CuAl2-type CuIn2, +4.5% shear strain between [001] and [100]
functional: HISS
computed band gap: 0.00 eV

Na2HgBr2Cl2 (Cmmm)
functional: r²SCAN
computed band gap: 2.29 eV

rock-salt MgSe (Fm-3m, no. 225)
functional: HSE06
computed band gap: 2.65 eV
lab value: MgSe (zinc blende, F-43m): band gap = 4.05 eV (300 K)

AgCd2GaSe4 (Pmn21), on the lattice of AgCd2GaS4
functional: GGA-PBEsol
computed band gap: 0.84 eV
lab value: unstrained AgCd2GaSe4 (Pmn21): band gap = 1.7 eV (293 K, optical absorption edge)

TaLi7O6 (R3, no. 146), -1.5% biaxial strain in the (11-20) plane
functional: HSE06
computed band gap: 6.10 eV

KInF2Cl2 (P4/mmm)
functional: RS-DDH
computed band gap: 6.60 eV

HfNb2Mo3 (Cmmm), on the lattice of TaNb2Mo3
functional: LDA
computed band gap: 0.00 eV

SnAg2Pd3 (P2/m, no. 10)
functional: AM05
computed band gap: 0.00 eV

PdRhO2 delafossite
functional: r²SCAN
computed band gap: 0.00 eV
lab value: band gap = 0 eV (metallic, no gap)

RuBaP (P4/nmm, no. 129), on the lattice of SrRuP
functional: HSE06
computed band gap: 0.00 eV

O1-NiO2, +1.5% uniaxial strain along [1-100]
functional: DSH
computed band gap: 2.39 eV

InAlSb2 (P3m1), +4.5% biaxial strain in the (11-20) plane, other dimensions held
functional: HSE12s
computed band gap: 0.23 eV

hexagonal YSi2, +3.6% shear strain between [0001] and [1-100]
functional: LDA
computed band gap: 0.00 eV
lab value: unstrained YSi2 (phase not stated): band gap = 0 eV (metallic, no gap)

AlSbO4 (P2_1/c, no. 14), on the lattice of ScSbO4
functional: HSE06
computed band gap: 2.38 eV

CdMgTe2 (Pm, no. 6)
functional: HSE06
computed band gap: 2.04 eV

IrGe (P4/nmm, no. 129)
functional: LDA
computed band gap: 0.00 eV
lab value: IrGe (Pnma): band gap = 0 eV (a metal, no gap)